Calculated properties

With HSE, we obtain for Pt₄Ti₂HfSb₄ (Aem2, no. 39) a density of 10.81 g/cm³, a mean distance to the nearest neighbour of 2.622 Å, a lattice constant a of 8.793 Å, a lattice constant b of 8.800 Å and a lattice constant c of 12.24 Å.
With AM05, we obtain for SnCoCuTe₄ (Imma, no. 74) a density of states within about 0.4 eV of the Fermi level of 0.535 states/eV per atom.
In the lab, TaS2 (P63/mmc) shows a volume of 19.18 Å³/atom (diffraction). With LDA, we obtain for 2H-TaS₂ a volume of 18.3 Å³/atom.
Calculations on AgSc2AsSe2 (I-4m2) (on the lattice of AgIn2AsSe2) with HSE yield a theoretical smallest direct gap of 2.534 eV.
With rev-vdW-DF2, we obtain for Mo₃TaSe₈ (P6̄m2, no. 187) ((0001) in-plane biaxial strain of -0.8%) a density of states within about 0.4 eV of the Fermi level of 0.233 states/eV per atom, an energy relative to the unstrained cell of 1.816 meV/atom and a mean in-plane stress, positive in tension of -1.660 GPa.
Calculations on Pd12AuSn3 (P4/mmm) (+1% uniaxial strain along [001]) with SOGGA yield a density of states within about 0.4 eV of the Fermi level of 0.732 states/eV per atom, an energy relative to the unstrained cell of 0.411 meV/atom and a uniaxial stress, positive in tension of 1.019 GPa.
With GGA-PBEsol, we obtain for Ca4SnSiO8 (Cmmm) a static permittivity of 31.0.
With LDA, we obtain for InCu₅F₈ (C2/m, no. 12) (remark: doubtful: it includes the strain energy of another functional's geometry) an energy of formation of -1.40 eV/atom.
With r²SCAN, we obtain for Mo₂Ta (Cmmm, no. 65) a density of states within about 0.2 eV of the Fermi level of 0.471 states/eV per atom.
Calculations on Zr₂VSSe₅ (Cm, no. 8) with HSE06+D3(BJ) yield a largest spin moment on one atom of 1.716 μB.
With r²SCAN, we obtain for Ga₄Co₂Fe (I4/mmm, no. 139) ((001) in-plane biaxial strain of -1.2%) (remark: doubtful) a net moment of 0.04 μB/atom.
With PBEsol+D3(BJ), we obtain for AlInCl₆ (C2, no. 5) a hole mass (harmonic mean over directions) of 1.905 m_e and a median energy of the optical transitions of 8.993 eV.
Calculations on Nb₂GaAlO₈ (Cm, no. 8) with r²SCAN (remark: doubtful) yield a mean electron mass of 1.47 m_e.
With SevenNet-0 (machine-learned potential), we obtain for ScCoY₃S₇ (P6₃, no. 173) a shear modulus (Hill average) of 12.94 GPa, a Young's modulus (Hill average) of 36.13 GPa, an elastic constant C11 of 74.85 GPa, an elastic constant C12 of 51.86 GPa, an elastic constant C13 of 41.36 GPa and an elastic constant C33 of 102.6 GPa.
With rev-vdW-DF2, we obtain for fergusonite NbLuO₄ (+2% [010] uniaxial strain, lateral dimensions fixed) a theoretical smallest direct gap of 3.750 eV.
Calculations on Sn₃Ge₃Se₅Te (P4mm, no. 99) ((001) in-plane biaxial strain of +1.6%) with HSE yield a strain normal to the (001) plane of -0.196 %.
With GGA-PBEsol, we obtain for ZrHfSi₂O₈ (Pm, no. 6) (remark: doubtful) a mean electron mass of 1.71 m_e.
Calculations on MnCrV₄ (P4/mmm, no. 123) ((100) in-plane biaxial strain of +1.2%) with LDA yield a density of states within about 0.2 eV of the Fermi level of 0.799 states/eV per atom, an energy relative to the unstrained cell of 4.415 meV/atom and a mean in-plane stress, positive in tension of 5.258 GPa.
Calculations on SiF₄ (C2/c, no. 15) with B3LYP yield a theoretical band gap of 10.39 eV.
With rVV10, we obtain for SnTi₂HfS₈ (P3m1, no. 156) (at 2 GPa) a volume of 20.7 Å³/atom.
Calculations on L10 RhV (at 3 GPa) with AM05 yield a density of states within about 0.2 eV of the Fermi level of 1.058 states/eV per atom and a mean Fermi velocity of 4.510 10⁵ m/s.
Calculations on Mn₄BC (P4/mbm, no. 127) with HSE12s yield a density of states within about 0.4 eV of the Fermi level of 0.486 states/eV per atom.
Calculations on Mo₁₄NbCu (Cmmm, no. 65) (at 4 GPa) with GGA-PBEsol yield a volume of 15.1 Å³/atom.
Calculations on PdMoWV (I4mm, no. 107) with GGA-PBEsol yield an energy of formation of -0.05 eV/atom.